{"compound": "tetragonal SrCaCo4C4 (strontium calcium cobalt carbide)", "space_group": "#97", "method": "TASK", "average DOS within approximately ±0.2 eV of the Fermi level [states/eV per atom]": 0.499}
{"compound": "monoclinic Pb2LaBiO6 (lead lanthanum bismuth oxide)", "space_group": "#12", "method": "SOGGA", "orientationally averaged effective hole mass (harmonic average) [m₀]": 1.242, "Voigt–Reuss–Hill shear modulus [GPa]": 38.07, "Young's modulus (Voigt–Reuss–Hill average) [GPa]": 99.43, "ν_VRH": 0.306, "aggregate compressional wave velocity V_P [km/s]": 3.923}
{"compound": "orthorhombic intermetallic Fe4Co3Pt2", "space_group": "#44", "method": "PET-OMat-S (machine-learned potential)", "remark": "without LO-TO splitting", "highest Γ-point phonon frequency [cm^-1]": 260}
{"compound": "Ti3HfC4", "space_group": "Cmmm", "system": "-1% biaxial strain in the (001) plane", "method": "TM", "V/N [Å³/atom]": 10.5}
{"compound": "monoclinic BF2", "space_group": "#14", "method": "LDA", "calculated lowest direct bandgap [eV]": 4.703}
{"compound": "orthorhombic intermetallic RhSn", "space_group": "#62", "system": "+2.4% biaxial strain parallel to (100)", "expt.": "unstrained RhSn (P213): volume = 16.90 Å³/atom (diffraction)", "method": "r2SCAN", "V/N [Å³/atom]": 19.3}
{"compound": "BaVCoP2", "space_group": "I-4m2", "system": "on the lattice of SrVCoP2", "method": "PBEsol", "total magnetic moment per atom [μB per atom]": 0.06}
{"compound": "trigonal Ba2In3GaO8 (barium indium gallium oxide)", "space_group": "#143", "method": "PBEsol", "lowest Γ-point phonon frequency excluding acoustic modes (imaginary reported as negative) [cm^-1]": -138.4}
{"compound": "orthorhombic SrS3 (strontium sulfide)", "space_group": "#41", "system": "+2.4% biaxial strain parallel to (001)", "method": "SevenNet-l3i5 (machine-learned potential)", "remark": "doubtful: it relaxed to a cell whose proportions differ from the given one's by over 8%", "V/N [Å³/atom]": 26.8}
{"compound": "zinc-blende SiGe", "space_group": "F-43m", "system": "+2% uniaxial strain along [001], other dimensions held", "expt.": "Si0.5Ge0.5 (alloy, amorphous): optical gap = 1.45 eV (film, hydrogenated a-Si,Ge:H, about 50 at.% Ge, glow discharge, Tauc plot)", "method": "PBE0", "calculated VBM–CBM gap [eV]": 1.68}
{"compound": "orthorhombic intermetallic RhNiTi2Al4", "space_group": "#44", "method": "r2SCAN", "ρ_calc [g/cc]": 5.284, "average nearest-neighbor distance [Å]": 2.581, "unit-cell parameter a [Å]": 5.847, "cell parameter along the b axis [Å]": 6.123, "c [Å]": 12.82, "avg. 1NN shell distance (Ti site) [Å]": 2.775}
{"compound": "monoclinic Ni3GeSe4", "space_group": "#7", "method": "HSE06", "remark": "doubtful: it includes the strain energy of another functional's geometry", "ΔE relative to the I-42m configuration [meV/atom]": 19.28}